Relaxed structures from a DFT study of rutile GeO2 (P42/mnm) with F on 2.08% of the O sites (1.5×10²¹ cm⁻³); periodic array of neutral dopants, at the undoped r2SCAN lattice

They can include metastable forms, forms that only their symmetry keeps from distorting, and reference structures, such as a clean host or a free molecule. Many lattices were held, and may come from another functional.

A doped cell (1 F, 24 Ge and 47 O atoms), relaxed in r2SCAN on the undoped crystal's lattice:
72
Lattice="0 8.8233 0 -8.8233 0 0 4.4117 4.4117 8.6103" pbc="T T T"
F -7.492 1.332 0
O -3.07 1.342 0
O -5.78 3.043 0
O -1.354 3.066 0
Ge -4.407 4.416 0.001
Ge -0.004 4.408 0
O -3.078 5.745 0.001
O -7.482 5.755 0
O -1.394 7.428 0.001
O -5.757 7.47 0
Ge -0.119 8.705 0.001
Ge -4.415 8.819 0.001
O -5.298 0.867 1.427
O -0.846 0.859 1.412
Ge -2.213 2.208 1.434
O -7.956 3.526 1.427
O -3.569 3.544 1.438
O -5.279 5.254 1.439
O -0.861 5.259 1.436
Ge -6.615 6.61 1.434
Ge -2.231 6.592 1.445
O -7.963 7.978 1.412
O -3.564 7.963 1.436
Ge -6.545 2.278 1.512
O -5.732 3.091 2.919
O -1.348 3.059 2.866
Ge -4.397 4.426 2.885
Ge -0.002 4.405 2.873
O -3.069 5.754 2.871
O 1.344 5.753 2.867
O -5.764 7.475 2.866
O -1.347 7.475 2.851
Ge -4.418 8.821 2.873
Ge 0.01 8.833 2.861
O -3.07 10.168 2.867
O 1.365 10.188 2.862
O 0.859 3.549 4.309
O -3.542 3.563 4.318
O -5.26 5.281 4.319
O -0.863 5.27 4.303
Ge -2.202 6.621 4.283
Ge 2.204 6.615 4.306
O -3.553 7.96 4.303
O 0.869 7.974 4.293
O -5.274 9.682 4.309
O -0.849 9.692 4.293
Ge -2.209 11.027 4.305
Ge 2.21 11.033 4.328
O -1.352 3.063 5.745
Ge -0.007 4.409 5.739
O -3.047 5.776 5.748
O 1.341 5.756 5.744
O -5.76 7.471 5.745
O -1.321 7.503 5.692
Ge -4.414 8.817 5.739
Ge 0.014 8.837 5.727
O -3.067 10.165 5.744
O 1.342 10.166 5.74
O -5.759 3.063 5.761
Ge -4.402 4.421 5.75
Ge -2.134 6.69 7.098
O -0.886 5.278 7.184
O 3.565 5.271 7.199
Ge 2.198 6.62 7.177
O -3.544 7.938 7.184
O 0.843 7.956 7.173
O -0.867 9.666 7.173
O 3.551 9.672 7.175
Ge -2.204 11.022 7.177
Ge 2.181 11.004 7.166
O -3.552 12.39 7.199
O 0.848 12.375 7.175
